| Compound | Space group | Method | Volume [Å³ per atom] | measured |
|---|---|---|---|---|
| LaYO₂(O₂) | Cm, #8 | r²SCAN | 14.2 | - |
| AgCuZnSiTe₄ | I-4, #82 | r²SCAN | 28.2 | - |
| Ti₄TaAl₃ | P4/mmm, #123 | r²SCAN | 16.4 | - |
| A15 Ta₃Sn | - | r²SCAN | 18.5 | volume 18.36 Å³/atom (diffraction) |
| Cu₂HgSiTe₂Se₂ | Fmm2, #42 | r2SCAN+rVV10 | 24.9 | - |
| MgSb4Se7 | C2/m | r2SCAN+rVV10 | 26.9 | - |
| antifluorite silver(I) telluride | - | r2SCAN+rVV10 | 24.4 | Ag2Te (P21/c): volume 22.56 Å³/atom (297 K, diffraction) |
| PtTe | P4₂/mmc, #131 | r²SCAN | 26.6 | PtTe (P63/mmc): volume 19.93 Å³/atom (diffraction) |
| Suzuki-type Li₆MgBr₈ | Fm-3m, #225 | r²SCAN | 22.1 | - |
| Au₃PTe₄ | Pmn2₁, #31 | r2SCAN+rVV10 | 28.8 | - |
| LiAu₄In | C2/m, #12 | r²SCAN | 17.5 | - |
| GdFeO3-type TbVO₃ | - | r2SCAN+U | 11.3 | - |